Calculated properties

B5N6Sc (P3m1) was studied in PBE+D3(BJ), where its energy of formation equals -0.75 eV/atom.
α-cristobalite SiO2 (P41212) was studied in revPBE (remark: doubtful: it includes the strain energy of another functional's geometry), where its energy of formation equals -2.68 eV/atom. In the lab, it shows a formation enthalpy of -908.3 kJ/mol (298 K).
AgCo (P-6m2) was studied in MACE-MPA-0 (machine-learned potential), where its energy of formation equals 0.45 eV/atom.
Pt6SnZn (P4/mmm) was studied in MACE-MPA-0 (machine-learned potential), where its energy of formation equals -0.37 eV/atom.
Within MACE-MPA-0+D3(BJ) (machine-learned potential), CsLaTe2 (R-3m) is found to have an energy of formation of -1.48 eV/atom.
Within LAK, Co3NiSi4 (R3) (remark: doubtful: it includes the strain energy of another functional's geometry) is found to have an energy of formation of -0.27 eV/atom.
Within DFT (PBE), tungstic oxide (WO3) (Imma) (remark: doubtful: it includes the strain energy of another functional's geometry) is found to have an energy of formation of -2.12 eV/atom. As measured, WO3 (P21/c) has a formation enthalpy of -842.9 kJ/mol.
Within MACE-MPA-0 (machine-learned potential), Co2GePt2Si3 (Pm) is found to have an energy of formation of -0.54 eV/atom.